DFT results

Crystal	Symmetry	Case	experiment	Functional	Remark	Result
Sn₂FeTaO₆	Fm-3m, cubic	-	-	r²SCAN	not the ground state; doubtful: it includes the strain energy of another functional's geometry	E_form -1.86 eV per atom
Au₃Ag₅	P-6m2, hexagonal	neutral Ag-site vacancy (site 1 of 3), 24-atom cell, Ag-rich	-	PET-OMat-S (machine-learned potential)	-	E_f 0.71 eV
MgZnO₂	R-3m, rhombohedral	neutral Mg-site vacancy, 64-atom cell	-	PBEsol+D3(BJ)	doubtful: the moment doesn't fit the electron count, so bands are partly filled on this k-mesh	net spin magnetic moment per cell 1.5 μB; highest spin moment of any atom 0.107 μB
Bi3SbSeTe5	Cm	sheet, 1 layer	-	rVV10	doubtful	electron affinity 4.79 eV
GeBi₂Te₄	R3m, rhombohedral	-	GeBi2Te4 (R-3m): band gap 0.2 eV	rev-vdW-DF2	-	theoretical max. energy gap near E_F 0.309 eV; theoretical HOMO-LUMO gap 0.309 eV
Pd₂GeSi (100)	P2₁, monoclinic	4.9 Å film	-	GGA-PBEsol	-	surface energy per unit area 0.78 J/m^2
CsRbKCrF₆	F-43m, cubic	neutral Rb-site vacancy, 40-atom cell	-	r²SCAN	-	avg. 1NN radial relaxation around the defect (+ outward, − inward) 0.170 Å; largest displacement magnitude among host-lattice atoms 0.188 Å
WMoGe₂Si₂	P4mm, tetragonal	-	-	GGA-PBEsol	-	mean density of states in a window of roughly ±0.2 eV centred on E_F 0.161 states/eV per atom